DFT results

tungsten iron phosphide (WFeP2) [P6_3/mmc], NSP calculation | r2SCAN | enthalpy of formation: -0.36 eV atom⁻¹
Rb2WO4 [C2/m] | HSE06 | calculated VBM–CBM gap: 6.09 eV
Ba3Lu2O5Cl2 [I4/mmm] | HSE06 | calculated direct band gap: 5.14 eV
lithium magnesium osmium oxide (Li3Mg2OsO6) [C2/m] | r2SCAN | density ρ: 5.34 g cm⁻³ | energy relative to competing phases: -13 meV atom⁻¹ | E_coh: 4.98 eV atom⁻¹
YAuTe2 [P3m1] | HSE06 | calculated direct band gap: 1.07 eV
scheelite ytterbium orthovanadate | r2SCAN | enthalpy of formation: -3.06 eV atom⁻¹
LaScOSe2 [Pnma] | r²SCAN+rVV10 | cell volume per atom: 21.6 Å3/atom
Ti-Fe-Rh compound TiFeRh2 [Fm-3m] | r2SCAN | largest site-resolved magnetic moment: 3.42 μB | magnetization: 0.90 T | absolute value of the spin polarization at E_F: 54 % | FM stabilisation energy against the most favourable competing order: 63 meV per magnetic atom
copper iron fluoride (CuFeF6) [P2_1/c] | r²SCAN+U | enthalpy of formation: -2.16 eV atom⁻¹
lithium iron oxide (Li2FeO4) [Fddd] | r²SCAN+U | cell volume per atom: 10.8 Å3/atom
orthorhombic perovskite strontium hafnate [Pnma], element: Sr | PBEsol, harmonic | Sr RMS thermal displacement per Cartesian direction at 298 K from PBEsol: 0.086 Å
LiLa2CoO6 [R-3] | r²SCAN+U (remark: the magnetic order is undecided) | largest site-resolved magnetic moment: 1.66 μB | magnetization: 0.00 T | FM stabilisation energy against the most favourable competing order: -1 meV per magnetic atom
cobalt hydride (Co4H) [I4/mmm] | r2SCAN | magnetic moment: 1.40 μB per atom
sodium manganese oxide (Na3Mn5O10) [C2/m] | r²SCAN+U | cell volume per atom: 11.6 Å3/atom
LiH3F3(PF6) [R3] | r2SCAN | density ρ: 2.31 g cm⁻³ | energy relative to competing phases: 38 meV atom⁻¹ | E_coh: 3.78 eV atom⁻¹
marcasite iron(II) disulfide | r2SCAN | cell volume per atom: 13.5 Å3/atom; vs observed: volume 13.61 Å³/atom (diffraction)
potassium nickel telluride (KNiTe) [P4/nmm] | r²SCAN+rVV10 (remark: the magnetic order is undecided) | magnetic moment: 0.33 μB per atom
SiH4 [I-43m] | r²SCAN+D4 | magnetic moment: 0.00 μB per atom
BiHgO2I [P2_1/m], start: r²SCAN | GW (G₀W₀@r²SCAN) | calculated VBM–CBM gap: 2.72 eV
lithium manganese fluoride (LiMnF4) [I4_1md] | HSE06 | calculated direct band gap: 4.03 eV
LiFe2AsO6 [Pmn2_1] | r²SCAN+U | enthalpy of formation: -1.75 eV atom⁻¹
vacancy-ordered double perovskite cesium platinum iodide | r2SCAN | density ρ: 5.25 g cm⁻³ | E_coh: 2.59 eV atom⁻¹
Hf-Ir-Sn compound HfIrSn [F-43m] | PBEsol, harmonic | minimum PBEsol ω_opt at Γ (< 0 if imaginary): 140 cm-1 | highest Γ-point phonon frequency without LO-TO splitting (PBEsol): 158 cm-1 | lowest phonon frequency at cell-doubling q-points (PBEsol, negative if imaginary): 68 cm-1 | PBEsol frequency of the most unstable phonon mode (negative, or 0 if no mode is unstable): 0 cm-1 | maximum phonon frequency (PBEsol): 175 cm-1 | ⟨ω_ph⟩ from PBEsol: 123 cm-1
CoCrO4 [F-43m] | r²SCAN+U | density ρ: 2.12 g cm⁻³; vs observed: CoCrO4 (phase not stated): density 4 g/cm³ (298 K)
cesium barium tantalum oxide (Cs2BaTa2O7) [I4/mmm] | r2SCAN | cell volume per atom: 16.6 Å3/atom
lithium tungstate [I4/mmm] | HSE06 | enthalpy of formation: -2.19 eV atom⁻¹; vs observed: Li2WO4 (trigonal, R-3): formation enthalpy -1604 kJ/mol
Np-Ru-Zn compound NpRuZn [Imma] | PBE | largest site-resolved magnetic moment: 3.16 μB | magnetization: 0.73 T | absolute value of the spin polarization at E_F: 45 % | FM stabilisation energy against the most favourable competing order: 27 meV per magnetic atom
yttrium metaborate [Ibam] | PBE | enthalpy of formation: -2.74 eV atom⁻¹
strontium gold tin selenide (SrAu2SnSe4) [I222] | HSEsol | calculated VBM–CBM gap: 1.41 eV
Zr-Cu-Pb compound Zr2Cu2Pb [P4/mbm] | r2SCAN | cell volume per atom: 18.5 Å3/atom
RaBaFeWO6 [I-4m2] | r2SCAN | calculated direct band gap: 0.21 eV
LiNi2F5 [I41/amd] | r2SCAN | calculated VBM–CBM gap: 2.86 eV